Calculated properties

HSE06 hybrid DFT run on RbSiH2 (C2, no. 5) finished: theoretical minimum direct energy gap = 3.036 eV
r2SCAN+rVV10 run on W3Se2Te4 (P-6m2, no. 187) finished: cell length a = 3.451 Å, lattice parameter c = 21.54 Å, mass per unit volume = 9.116 g/cm3, mean distance to the closest neighbouring atom = 2.660 Å, minimum first-shell distance around Te = 2.708 Å, largest Te–ligand distance in the first coordination shell = 2.708 Å
G0W0+BSE run on RbMgAgTe2 (I-4m2), -1% uniaxial strain along [001] finished: BSE refractive index at 589 nm = 2.669
r2SCAN-L run on Mg6LaSc (P4/mmm, no. 123) finished: volume per atom = 23.9 Å³/atom
GGA-PBEsol run on InAlPSb (P3m1, no. 156) finished: E_form = -0.18 eV per atom
MS2 run on BaZn (P4/mmm, no. 123) finished: volume per atom = 33.3 Å³/atom
r2SCAN meta-GGA run on PtGeTe (Pmn21, no. 31) finished: volume per atom = 21.6 Å³/atom
HSE06 hybrid DFT run on In2AlP3 (P-3m1) finished: D(E) averaged from about 0.2 eV below to about 0.2 eV above E_F = 0.419 states/eV per atom
HSE06 hybrid DFT run on L10 iron platinum finished: net spin moment = 1.82 Bohr magnetons per atom; vs experimental value: net moment = 1.7 μB/atom
r2SCAN meta-GGA run on B3N2P (C222, no. 21) finished: reciprocal of the direction-averaged inverse hole effective mass = 0.383 m0
GGA-PBEsol run on PtCuAl2 (P-6m2, no. 187) finished: product of resistivity and electron mean free path in the ab plane = 11.97 10⁻¹⁶ Ω m², ρ_0λ along c = 9.670 10⁻¹⁶ Ω m², Poisson's ratio (Voigt–Reuss–Hill average) = 0.343, longitudinal wave velocity of the polycrystalline aggregate = 4.874 km/s, shear sound speed (polycrystalline) = 2.382 km/s, Debye temperature Θ_D from the average sound velocity = 329.0 K
vdW-DF2 run on PtNi3 (R-3m, no. 166), under +1.5% shear between [1-100] and [0001] finished: net spin moment = 0.56 Bohr magnetons per atom; vs experimental value: unstrained Ni0.75Pt0.25 (alloy): saturation moment per atom = 0.44 μB
rigid-ion Morse (force field) run on Ba3Sc4O9 (R-3, no. 148), +4.5% (11-20) biaxial strain, out-of-plane dimension fixed finished: E(ε) − E(0) = 49.78 meV per atom, average in-plane stress (tensile positive) = 10.80 GPa
DFT-LDA run on AgSn2 (P63/mmc, no. 194), lattice fixed to that of AgIn2 finished: D(E) averaged from about 0.2 eV below to about 0.2 eV above E_F = 0.415 states/eV per atom
HSEsol run on ZrNbTa2Ge2 (P4mm) (remark: without LO-TO splitting) finished: highest-frequency Γ mode without LO–TO splitting = 278 cm⁻¹
PET-OMAD-S (machine-learned potential) run on ScHf3Zr (Cm) finished: shear sound speed (polycrystalline) = 1.772 km/s, Debye temperature Θ_D from the average sound velocity = 212.2 K
revM06 run on Al3N2P (Imm2), +0.8% biaxial strain in the (001) plane finished: theoretical E_g = 2.09 eV
PET-MAD-S 1.6+D3(BJ) (machine-learned potential) run on MgHg4SSeTe3 (Cm, no. 8) (remark: without LO-TO splitting) finished: highest-frequency Γ mode without LO–TO splitting = 314 cm⁻¹
HSE06 hybrid DFT run on Mg2HgZn2Te5 (R3m, no. 160), external pressure of 1 GPa finished: lowest optical-branch frequency at the BZ center (negative for an imaginary mode) = 18.67 cm⁻¹
r2SCAN meta-GGA run on L12 TaIr3 finished: volume per atom = 14.8 Å³/atom; vs experimental value: volume = 14.70 Å³/atom (diffraction)
r2SCAN meta-GGA run on Ag8CuNi (Cmmm, no. 65), -3% equibiaxial strain in (001) finished: largest Cu–ligand distance in the first coordination shell = 2.871 Å, perpendicular strain ε_⊥ along the (001) normal = 3.920 %
DFT-LDA run on BaSrCa4P4 (C2/m, no. 12) finished: theoretical E_g = 1.46 eV
optB88-vdW run on In3ScAl2Sb6 (Pmm2) finished: theoretical E_g = 0.50 eV
PET-OMat-S (machine-learned potential) run on La2Co2O3S2 (I4/mmm, no. 139) (remark: not the ground state) finished: lowest optical-branch frequency at the BZ center (negative for an imaginary mode) = 20.43 cm⁻¹